Calculated properties

PW91 predicts that MgCu2-type ZrW$_2$ ((001) in-plane biaxial strain of -1.2%) (remark: without LO-TO splitting) has a highest optical phonon frequency at Γ of 262 cm⁻¹.
PET-OMat-S (machine-learned potential) predicts that Pd3Ag3Sn2 (space group Pmm2) (remark: without LO-TO splitting) has a highest optical phonon frequency at Γ of 172 cm⁻¹.
MACE-MPA-0 (machine-learned potential) gives LiCuH$_2$ (space group P4/mmm) (remark: without LO-TO splitting) a highest optical phonon frequency at Γ of 1562 cm⁻¹.
r2SCAN meta-GGA gives PtInAl (space group F-43m) (remark: without LO-TO splitting) a highest optical phonon frequency at Γ of 215 cm⁻¹.
DFT (PBEsol) predicts that tetragonal WSi$_2$ (uniaxial [100] strain of -3%, laterally clamped) (remark: without LO-TO splitting) has a highest optical phonon frequency at Γ of 452 cm⁻¹. In experiments on WSi2 (I4/mmm), the highest zone-centre phonon is 450 cm⁻¹ (film, Raman scattering).
optB88-vdW gives AsPS$_3$ (space group C2/m) (remark: without LO-TO splitting) a highest optical phonon frequency at Γ of 431 cm⁻¹.
rigid-ion Morse (force field) gives SrCaSn$_2$O$_6$ (space group Fm$\bar{3}$m) (remark: without LO-TO splitting) a highest optical phonon frequency at Γ of 911 cm⁻¹.
DFT (PBEsol) gives an isolated sheet of InGaSe$_2$ (uniaxial strain of +1% parallel to the shortest primitive vector) (remark: without LO-TO splitting) a highest optical phonon frequency at Γ of 265 cm⁻¹.
DFT (PBE) predicts that zinc-blende AlAs (space group F-43m) (remark: without LO-TO splitting) has a highest optical phonon frequency at Γ of 346 cm⁻¹. As measured, AlAs (F-43m) has a highest zone-centre phonon of 363 cm⁻¹ (zinc blende, Raman).
PET-MAD-S 1.6 (machine-learned potential) predicts that an isolated sheet of Ta$_3$NbS$_8$ (+1% in-plane biaxial strain) (remark: without LO-TO splitting) has a highest optical phonon frequency at Γ of 361 cm⁻¹.
DFT (PBEsol) gives MoSn$_2$ (space group P6$_2$22) ((0001) in-plane biaxial strain of +1.6%) (remark: without LO-TO splitting) a highest optical phonon frequency at Γ of 209 cm⁻¹.
MACE-MPA-0 (machine-learned potential) predicts that NbSiO4 (space group P2) (remark: without LO-TO splitting) has a highest optical phonon frequency at Γ of 1013 cm⁻¹.
DFT (PBEsol) gives KCu$_3$O$_2$ (space group R$\bar{3}$m) (remark: without LO-TO splitting) a highest optical phonon frequency at Γ of 662 cm⁻¹.
DFT (PBE) predicts that CdZnS$_2$ (space group R3m) (remark: without LO-TO splitting) has a highest optical phonon frequency at Γ of 309 cm⁻¹.
SevenNet-0 (machine-learned potential) predicts that InFeO$_3$ (space group R$\bar{3}$) (remark: without LO-TO splitting) has a highest optical phonon frequency at Γ of 581 cm⁻¹.
DFT-LDA gives cubic NbC ((001) in-plane biaxial strain of -0.8%) (remark: without LO-TO splitting) a highest optical phonon frequency at Γ of 578 cm⁻¹. When unstrained NbC (Fm-3m) is measured, the zone-centre TO phonon is 17 THz (zone-centre optical mode, TO and LO not distinguished).
GFN1-xTB (tight binding) predicts that In$_4$PAs$_3$ (space group R3m) (remark: without LO-TO splitting) has a highest optical phonon frequency at Γ of 335 cm⁻¹.
DFT (PBEsol) predicts that trigonal Te (-1.5% strain applied along the [11$\bar{2}$0] axis) (remark: without LO-TO splitting) has a highest optical phonon frequency at Γ of 125 cm⁻¹. Experiment gives unstrained Te (trigonal, P3121) a highest zone-centre phonon of 140 cm⁻¹ (300 K, Raman scattering).
DFT (PBE) gives cuprite Cu$_2$O (remark: without LO-TO splitting) a highest optical phonon frequency at Γ of 614 cm⁻¹. In experiments on Cu2O (Pn-3m), the highest zone-centre phonon is 79 meV, or 637 cm⁻¹ (Γ4- (Γ15-) mode).
PET-OMat-S (machine-learned potential) predicts that RuCoAl (space group I4mm) (remark: without LO-TO splitting) has a highest optical phonon frequency at Γ of 332 cm⁻¹.
Stillinger-Weber (force field) gives Cd$_2$HgS$_3$ (space group I$\bar{4}$m2) ((001) in-plane biaxial strain of -1%) (remark: without LO-TO splitting) a highest optical phonon frequency at Γ of 378 cm⁻¹.
SevenNet-l3i5 (machine-learned potential) predicts that Al$_3$Nb$_3$N$_8$ (space group P$\bar{6}$) (remark: without LO-TO splitting) has a highest optical phonon frequency at Γ of 896 cm⁻¹.
DFT (PBEsol) gives Hf$_2$SnGeO$_8$ (space group Cmmm) (remark: without LO-TO splitting) a highest optical phonon frequency at Γ of 781 cm⁻¹.
rigid-ion Morse (force field) gives Ba$_2$SrSn$_3$O$_9$ (space group P$\bar{3}$m1) (remark: without LO-TO splitting) a highest optical phonon frequency at Γ of 808 cm⁻¹.